First-principles data

## rutile-type zirconia
RPBE results
static relative permittivity: 51.2
lab value: ZrO2 (phase not stated): static permittivity = 25

## BaPbTi2O6 (Pmm2), under biaxial strain of +1.5% in the (100) plane
MACE-MPA-0 (machine-learned potential) results
average volume per atom: 14.3 A^3/atom

## ordered In0.2Ga0.8As0.4Sb0.6 (I-4m2)
PET-OMAD-S+D3(BJ) (machine-learned potential) results
bulk modulus B: 56 GPa

## Bi3Te2Se (P3m1), under biaxial strain of -0.5% in the (0001) plane
GFN1-xTB (tight binding) results
average volume per atom: 29.4 A^3/atom

## IrCo4Si10 (I4/mmm)
MACE-MPA-0 (machine-learned potential) results
Hill-averaged shear modulus G_H: 57.22 GPa
isotropic Young's modulus in the Voigt–Reuss–Hill (VRH) scheme: 155.2 GPa
elastic constant C11: 279.6 GPa
elastic constant C12: 92.39 GPa
elastic constant C13: 163.4 GPa
elastic constant C33: 229.0 GPa

## MgSiO3 (Cm)
MACE-MPA-0 (machine-learned potential) results
average volume per atom: 10.9 A^3/atom
lab value: MgSiO3 (Pbca): volume = 10.39 Å³/atom (diffraction)

## cubic SrTiO3 (Pm-3m), +1.6% uniaxial strain along [110]
HSE06 hybrid DFT results
theoretical band gap: 3.20 eV
lab value: unstrained SrTiO3 (cubic perovskite, Pm-3m): band gap = 3.2 eV

## ordered PtS0.5Te0.5, atomically thin sheet
DFT (PBE) results
remark: doubtful
WF: 4.49 eV

## cubic cadmium telluride
DFT (PBEsol) results
average volume per atom: 34.4 A^3/atom
lab value: volume = 34.01 Å³/atom (diffraction)

## CuRuCoNi (F-43m)
PET-OMat-S (machine-learned potential) results
elastic constant C11: 132.1 GPa
elastic constant C12: 150.8 GPa
elastic constant C44: 108.7 GPa

## ordered Cd0.5Hg0.5S0.75Se0.25 (P3m1)
Stillinger-Weber (force field) results
remark: without LO-TO splitting
highest optical phonon frequency at Γ: 367 1/cm

## AuIn (Cmmm), under 4.5 GPa
DFT (PBE) results
unit-cell edge length a: 5.258 Å
b: 5.257 Å
lattice constant c: 2.920 Å
D_calc: 12.83 g/cm3
mean nearest-neighbor separation: 2.920 Å
minimum distance from Au to its nearest neighbors: 2.920 Å

## Co2RuSi6 (Immm)
MACE-MPA-0 (machine-learned potential) results
remark: doubtful: it relaxed to a cell whose proportions differ from the given one's by over 8%
frequency of the lowest Γ-point optical mode (negative values denote imaginary frequencies): 79.05 1/cm

## 1T-germanium diselenide (P-3m1), with the lattice vectors of SnSe2
rVV10 results
remark: doubtful
electronic density of states near the Fermi level (within about 0.2 eV): 0.422 states/eV per atom

## ordered Sr0.5Ca0.5CuSe2 (P4/mmm)
DFT (PBE) results
electronic density of states near the Fermi level (within about 0.2 eV): 0.312 states/eV per atom

## ordered CdS0.5Se0.25Te0.25 (Pmmm)
SevenNet-0 (machine-learned potential) results
formation energy from the elements: -0.41 eV atom⁻¹

## In10GaSn (C2), (001)-plane biaxial strain: +2.4%, cell clamped out of plane
DFT (PBE) results
remark: doubtful
energy relative to the unstrained structure: 7.270 meV/atom

## Pb3STe2 (I4/mmm)
MACE-MPA-0 (machine-learned potential) results
average volume per atom: 32.8 A^3/atom

## B33 CuZr
r2SCAN meta-GGA results
remark: doubtful: it includes the strain energy of another functional's geometry
formation energy from the elements: -0.13 eV atom⁻¹

## Zr5Ge3 (P63/mcm)
DFT (PBE) results
average volume per atom: 20.2 A^3/atom

## MgScGaO4 (R3m), uniaxial strain ε = +1.5% along [0001]
DFT-LDA results
remark: doubtful
direction-averaged hole mass m_h (harmonic mean): 1.454 mₑ

## Zr5TiN6 (C2/m)
MACE-MPA-0 (machine-learned potential) results
formation energy from the elements: -1.72 eV atom⁻¹

## ordered Ta1.5Nb1.5Ge (R32), uniaxial strain ε = -0.75% along [0001]
DFT (PBE) results
electronic density of states near the Fermi level (within about 0.2 eV): 1.210 states/eV per atom

## rock-salt tin telluride, under 1.5 GPa
r2SCAN meta-GGA results
average volume per atom: 31.1 A^3/atom
lab value: SnTe (Fm-3m) at ambient pressure: volume = 31.55 Å³/atom (diffraction)

## L21 Co2MnGe
DFT (PBEsol) results
D_calc: 8.953 g/cm3
mean nearest-neighbor separation: 2.454 Å
unit-cell edge length a: 5.668 Å
average Mn-site bond length (8 nearest neighbors): 2.454 Å
lab value: a = 5.743 Å (Heusler)

## SrFeNO2 (P4/mmm)
r2SCAN meta-GGA results
electronic density of states near the Fermi level (within about 0.2 eV): 0.432 states/eV per atom
degree of spin polarisation around E_F: 47.05 %
largest atomic spin magnetic moment: 2.855 μ_B

## BScN2 (P-4m2)
DFT (PBEsol) results
remark: without LO-TO splitting
highest optical phonon frequency at Γ: 785 1/cm

## Mg2TiSiO6 (R3)
HSE06 hybrid DFT results
theoretical band gap: 5.20 eV

## MoNi2P12 (C2/c)
DFT (PBE) results
net magnetization: 0.00 Bohr magnetons per atom

## BaTaO3 (Pm-3m)
r2SCAN meta-GGA results
formation energy from the elements: -3.14 eV atom⁻¹

## MgZn6O7 (R3m), under biaxial strain of +1% in the (0001) plane
PBEsol+D3(BJ) results
theoretical band gap: 0.98 eV

## TaNb2P3 (I4/mmm)
DFT (PBE) results
electronic density of states near the Fermi level (within about 0.2 eV): 0.765 states/eV per atom